Task: estimate the DFT (PBEsol) result for the (0 1 0) MnMgF4 surface (space group C2/c, no. 15) (10.8 Å thick).
Answer: largest single-site spin moment (m_max) 4.331 Bohr magnetons

Task: estimate the HSE06 hybrid DFT result for the (3 1 1) L12-ordered Pt3Cr surface (4.7 Å thick) (remark: doubtful: the result may have an error that comes from the set-up or the analysis).
Answer: largest single-site spin moment (m_max) 3.275 Bohr magnetons

Task: estimate the MGGAC result for AgNi2GaF8 (space group Cmmm).
Answer: largest single-site spin moment (m_max) 1.801 Bohr magnetons

Experiment gives MnAlF5 (phase not stated) an ordered moment of 4.05 μB (for Mn, 1.2 K).
Q: What does optPBE-vdW give for MnAlF5 (space group Cmcm)?
A: The largest single-site spin moment (m_max) is 4.588 Bohr magnetons.

Task: estimate the HSE06 hybrid DFT result for the (1 1 0) V3CaO8 surface (space group C2/m, no. 12) (9.3 Å thick).
Answer: largest single-site spin moment (m_max) 0.668 Bohr magnetons

Experimentally, NiTa2O6 (P42/mnm) has an ordered moment of 1.6 μB (for Ni, 1.5 K, neutron powder diffraction).
Q: What does LDA+U give for trirutile-type nickel tantalate?
A: The largest single-site spin moment (m_max) is 1.700 Bohr magnetons.

Task: estimate the DFT (PBEsol) result for the (001) surface of HfFe4Ge6 (space group I-42m) (4.3 Å film).
Answer: largest single-site spin moment (m_max) 2.306 Bohr magnetons

Q: What does HSE12s give for copper(II) tantalate (space group P-1, no. 2) (remark: not the ground state)?
A: The largest single-site spin moment (m_max) is 0.840 Bohr magnetons.

Q: What does HISS give for ZnAgNi2F8 (space group Cmmm, no. 65) (remark: not the ground state)?
A: The largest single-site spin moment (m_max) is 1.805 Bohr magnetons.

Task: estimate the r²SCAN+rVV10 result for the (0 1 0) MnCuSrTe3 surface (space group P21/m, no. 11) (4.1 Å thick).
Answer: largest single-site spin moment (m_max) 4.274 Bohr magnetons

Q: What does r2SCAN meta-GGA give for MnTlAsI6 (space group P312, no. 149)?
A: The largest single-site spin moment (m_max) is 4.618 Bohr magnetons.

Task: estimate the HSE06 hybrid DFT result for the (0 1 0) europium(II) hydride surface (space group Pnma, no. 62) (3.6 Å thick).
Answer: largest single-site spin moment (m_max) 6.719 Bohr magnetons

Q: What does Hartree-Fock give for a neutral In-on-As antisite in In3PAsSb (space group P-4m2) (24-atom cell)?
A: The largest single-site spin moment (m_max) is 0.000 Bohr magnetons.

Q: What does DFT-LDA give for the (1 1 0) CuNiCoTi surface (space group P4mm, no. 99) (4.2 Å thick) (remark: doubtful)?
A: The largest single-site spin moment (m_max) is 0.000 Bohr magnetons.

Q: What does HSE06 hybrid DFT give for the (0 1 0) VWO4 surface (space group Pbcn, no. 60) (11.0 Å thick) (remark: not the ground state)?
A: The largest single-site spin moment (m_max) is 2.240 Bohr magnetons.

Task: estimate the DFT (PBEsol) result for the point defect Se_Cl in AuRb2Cl (space group R-3m, no. 166) (1 of 7 replaced) (remark: doubtful: two programs disagree under PBEsol).
Answer: largest single-site spin moment (m_max) 0.464 Bohr magnetons

Task: estimate the HLE17 result for LiLa2FeO6 (space group R-3) (remark: not the ground state).
Answer: largest single-site spin moment (m_max) 2.681 Bohr magnetons

Task: estimate the r2SCAN meta-GGA result for Ca2CrNbO6 (space group P21/c) (remark: not the ground state).
Answer: largest single-site spin moment (m_max) 2.507 Bohr magnetons

Q: What does PBEsol+U give for ferrous pyrophosphate (space group C2/m, no. 12)?
A: The largest single-site spin moment (m_max) is 3.801 Bohr magnetons.

Q: What does r²SCAN+D3(BJ) give for a sheet of VPtSSe3 (space group Cm) (2 layers)?
A: The largest single-site spin moment (m_max) is 1.236 Bohr magnetons.

Task: estimate the HISS result for TiRb3Cl6 (space group R-3, no. 148).
Answer: largest single-site spin moment (m_max) 0.893 Bohr magnetons

Task: estimate the HSE06 hybrid DFT result for the (10-10) surface of Li3CeSb2 (space group P-3m1) (15.7 Å film).
Answer: largest single-site spin moment (m_max) 0.993 Bohr magnetons

Q: What does HSE06 hybrid DFT give for the (11-20) surface of TlMnVCl6 (space group P312) (12.6 Å film)?
A: The largest single-site spin moment (m_max) is 4.605 Bohr magnetons.

Task: estimate the HSE06 hybrid DFT result for the (1 0 0) Ir2UGe2 surface (space group P4/nmm, no. 129) (6.2 Å thick) (remark: not the ground state; doubtful: the result may have an error that comes from the set-up or the analysis).
Answer: largest single-site spin moment (m_max) 2.137 Bohr magnetons